First-principles data

Q: What does PBEsol+DMFT give for ordered MgHf$_{0.5}$Ti$_{0.5}$O$_{3}$ in #146?
A: The maximum dynamically screened moment of a d shell in the paramagnetic state is 0.000 μB and the largest instantaneous d-electron local moment is 1.170 μB.

Q: What does DFT (PBEsol) give for ordered Sc$_{0.75}$Al$_{0.25}$N in #221 (pressure: 6 GPa)?
A: The computed smallest direct gap is 0.233 eV.

Q: What does r2SCAN meta-GGA give for ZnAu$_{2}$Sr$_{2}$Si$_{5}$ in #38 (remark: without LO-TO splitting)?
A: The highest phonon wavenumber at q = 0 (without LO–TO splitting) is 351 1/cm.

Task: estimate the DFT (PBEsol) result for Al$_{3}$In$_{2}$CuSc$_{3}$ in #189.
Answer: near-Fermi-level density of states (DOS, window half-width ≈ 0.2 eV) 0.525 states/eV per atom, shear modulus (VRH average) 46.40 GPa, Hill Young's modulus E$_{H}$ 118.2 GPa, C$_{11}$ 130.3 GPa, C$_{12}$ 63.79 GPa and C$_{13}$ 65.89 GPa

Q: What does r2SCAN meta-GGA give for Fr2ZnF5 in P4/mmm (+2% uniaxial strain along [110], other dimensions held) (remark: without LO-TO splitting)?
A: The highest phonon wavenumber at q = 0 (without LO–TO splitting) is 471 1/cm.

Q: What does r2SCAN meta-GGA give for Ta$_{2}$ScLaO$_{8}$ in #5?
A: The static ε$_{r}$ is 33.1.

Task: estimate the HSE06+D3 result for TeAsF in #156 (remark: without LO-TO splitting).
Answer: highest phonon wavenumber at q = 0 (without LO–TO splitting) 273 1/cm

Task: estimate the DD-r2SCANH result for SnNiF$_{6}$ in #148 (uniaxially strained by -3% along [0001], zero transverse strain).
Answer: computed E$_{g}$ 8.49 eV

Q: What does MACE-MPA-0 (machine-learned potential) give for AuSrSb in #216?
A: The V/N is 29.3 Å³ per atom.
As measured, AuSrSb (P63/mmc) has a volume of 27.40 Å³/atom (diffraction).

Q: What does PBEsol on HSE06 bands with spin–orbit coupling give for TaSe2H in R3m?
A: The μ$_{n}$ (directional avg., T = 300 K) is 505.0 cm²/Vs, the basal-plane electron mobility at 300 K is 459.1 cm²/Vs and the c-axis component of the electron mobility tensor at 300 K is 596.9 cm²/Vs.

Task: estimate the optB88-vdW result for Zn2Sn2P3As in C2 (remark: doubtful: it includes the strain energy of another functional's geometry).
Answer: heat of formation -0.19 eV/atom

Q: What does HSE06 hybrid DFT give for In$_{2}$Si in #140 (keeping the In$_{2}$Al lattice)?
A: The near-Fermi-level density of states (DOS, window half-width ≈ 0.2 eV) is 0.509 states/eV per atom.